MgCdO2 [P4/mmm, tetragonal], (110) slab, 6.9 Å film; GGA-PBE; ionization potential (IP): 4.26 eV
1T-SnSe2 [P-3m1], sheet, 2 layers; MS2; ionization potential (IP): 6.15 eV
SiC [C2/m, monoclinic], (100) slab, 10.0 Å film; GGA-PBEsol; ionization potential (IP): 4.18 eV [measured: SiC (cubic, F-43m): ionisation energy 7 eV (photoemission threshold)]
SnPtS4, sheet; revPBE; ionization potential (IP): 5.97 eV
Ga2AlSb3 [Imm2, orthorhombic], (100) slab, 4.4 Å film; GGA-PBE; ionization potential (IP): 4.92 eV
romarchite (SnO), sheet, 3 layers; LDA; ionization potential (IP): 4.43 eV [measured: SnO (P4/nmm): ionisation energy 4.65 eV (film, p-type, measured in air, photoelectron spectroscopy in air)]
BiNbC2 [R3m], sheet, 1 layer; GGA-PBE (remark: doubtful); ionization potential (IP): 5.88 eV
wurtzite ZnO [P63mc], (10-10) surface, 5.6 Å film; GGA-PBEsol; ionization potential (IP): 5.89 eV [measured: ionisation energy 8 eV ((10-10) face)]
Al6TeS2Se3, sheet; GGA-PBEsol (remark: doubtful); ionization potential (IP): 5.83 eV
Pb5SnSe6 [C2/m], (010) surface, 12.9 Å film; MS2; ionization potential (IP): 4.35 eV
ferroelectric LiNbO3, (11-20) slab, 7.6 Å film; r²SCAN; ionization potential (IP): 7.41 eV
ferroelectric LiTaO3 [R3c], (11-20) surface, 7.8 Å film; HSE; ionization potential (IP): 8.11 eV
NaSnN [P63mc], (11-20) surface, 10.0 Å film; GGA-PBEsol; ionization potential (IP): 3.49 eV
Si2GeSn [R3m], (11-20) surface, 6.2 Å film, hydrogen-capped; MS2; ionization potential (IP): 5.01 eV
CdHfO3 [C2/m, monoclinic], (001) slab, 7.1 Å film; r²SCAN; ionization potential (IP): 6.44 eV
Ga2AsSb [R3m, rhombohedral], (11-20) slab, 6.3 Å film; GGA-PBEsol; ionization potential (IP): 4.81 eV
ZnSnO3 [C2/m, monoclinic], (001) slab, 7.5 Å film; GGA-PBE; ionization potential (IP): 7.54 eV
zinc blende SiGe [F-43m, cubic], (110) slab, 3.9 Å film, hydrogen-capped; rSCAN; ionization potential (IP): 5.20 eV
BiSbOS2, sheet; SCAN (remark: doubtful); ionization potential (IP): 5.08 eV
InBr3 [C2/m, monoclinic], sheet, 2 layers; PBEsol+D3; ionization potential (IP): 7.22 eV
InGa2Al2As5 [Cm, monoclinic], (010) slab, 8.2 Å film; GGA-PBE; ionization potential (IP): 5.13 eV
Ga2AlAs2Sb [Imm2], (100) surface, 8.4 Å film; HSE06@PBE; ionization potential (IP): 5.13 eV
Ti2SeS3, sheet; HSE; ionization potential (IP): 6.86 eV
AlCl3 [C2/m, monoclinic], sheet, 3 layers; PBE+D3(BJ); ionization potential (IP): 7.79 eV